{"compound": "Ba3Zn2As2O2", "space_group": "R-3m", "method": "r²SCAN", "calculated smallest direct gap [eV]": 1.11}
{"compound": "Tl4WO5", "space_group": "I4", "method": "HSE", "calculated smallest direct gap [eV]": 3.11, "ρ [g/cc]": 9.62, "formation energy with respect to competing phases [meV per atom]": 21}
{"compound": "cubic CaSc2O4", "space_group": "Fd-3m", "method": "HSE", "calculated smallest direct gap [eV]": 5.80}
{"compound": "tetragonal CaCl2", "experiment": "CaCl2 (Pnnm): band gap = 10.5 eV (single crystal, XPS and quantum yield), density = 2.15 g/cm³ (given as specific gravity)", "method": "HSE", "calculated smallest direct gap [eV]": 6.84, "ρ [g/cc]": 2.13}
{"compound": "orthorhombic InTiNbN4", "space_group": "Ima2", "method": "HSE", "calculated smallest direct gap [eV]": 1.97}
{"compound": "quartz-type BAsO4", "space_group": "P3_121", "method": "r²SCAN", "calculated smallest direct gap [eV]": 5.28}
{"compound": "monoclinic K2Ti6O13", "space_group": "C2/m", "method": "HSE", "calculated smallest direct gap [eV]": 4.47, "ρ [g/cc]": 3.27, "formation energy with respect to competing phases [meV per atom]": 27}
{"compound": "tetragonal MgAl2S4", "space_group": "I-4", "experiment": "MgAl2S4 (Pnma): band gap = 4.33 eV (single crystal, 13 K, optical absorption)", "method": "HSE", "calculated smallest direct gap [eV]": 4.47}
{"compound": "trigonal B2O3", "space_group": "P3_2", "method": "HSE", "calculated smallest direct gap [eV]": 8.43}
{"compound": "rhombohedral FrLaO2", "space_group": "R-3m", "method": "HSE", "calculated smallest direct gap [eV]": 3.82, "ρ [g/cc]": 7.51}
{"compound": "rocksalt GaN", "experiment": "GaN (2H, P63mc): band gap = 3.44 eV (direct)", "method": "HSE", "calculated smallest direct gap [eV]": 4.24}
{"compound": "tetragonal NaAlSe2", "space_group": "I4/mcm", "method": "HSE", "calculated smallest direct gap [eV]": 3.50, "ρ [g/cc]": 3.73, "formation energy with respect to competing phases [meV per atom]": 28}
{"compound": "rhombohedral HgZnTe2", "space_group": "R3m", "method": "HSE", "calculated smallest direct gap [eV]": 0.85}
{"compound": "langbeinite-type Rb2Mg2Cr3O12", "method": "HSE", "calculated smallest direct gap [eV]": 4.23}
{"compound": "monoclinic Ag2HgSiSe4", "space_group": "Pc", "method": "HSE", "calculated smallest direct gap [eV]": 1.40}
{"compound": "tetragonal Re3BeAlSi4", "space_group": "I4mm", "method": "HSE", "calculated smallest direct gap [eV]": 0.64, "ρ [g/cc]": 10.34}